Simulation summary

zinc blende GaAs in F-43m, No. 216, -2.4% [110] uniaxial strain by HSE06@PBE -> calculated lowest direct band-gap energy E$_{dir}$ 1.190 eV [expt.: unstrained GaAs (cubic, F-43m): band gap 1.4 eV (298 K)]
cubic BAs, under biaxial strain of +1.6% in the (111) plane by GW (G0W0 from PBE) -> calculated energy band gap 1.69 eV [expt.: unstrained BAs (cubic (zinc blende), F-43m): band gap 1.82 eV (single crystal, 300 K, UV-visible absorption)]
cubic antiperovskite K$_3$BrO by GGA-PBEsol -> orientationally averaged effective hole mass (harmonic average) 1.166 mₑ
cubic TaC, pressurized to 2.5 GPa by DFT-LDA -> calculated energy band gap 0.00 eV